Simulation summary

W₂Ni₂Si₃Ge [P4mm, #99], +3% shear, axes [100] and [001] by HSE → theoretical bandgap 0.00 eV
LiBi₄Nb₃O₁₄ (lithium bismuth niobium oxide) [C2/c, #15], +1.5% shear, axes [001] and [010] by LDA → average electron effective mass 1.13 m₀
NiTiO₃ (nickel titanate) [R32, #155], (0001) in-plane biaxial strain of -4.5% by mBEEF (remark: not the ground state) → maximum local spin moment 1.610 μ_B; vs experimental value: unstrained NiTiO3 (R-3): ordered moment 2.25 μB (for Ni)
intermetallic FePb [P6/mmm, #191] by LDA → net magnetic moment μ 1.01 μB per atom
MnCr₂B₄ (manganese chromium boride) [Immm, #71] by MACE-MPA-0 (machine-learned potential) → incompressibility 287 GPa
BSc3Al3Sb7 [R3m], on the lattice of BGa3Al3Sb7 by r²SCAN → avg. NN distance r_NN 2.568 Å, mean Sc-site bond distance (CN = 4) 2.720 Å
Hg3Zn4S5Se2 [R3m] by MACE-MPA-0 (machine-learned potential) → V/N 23.9 Å3/atom
Bi₂SbS [R-3m, #166] by N12 → V/N 27.7 Å3/atom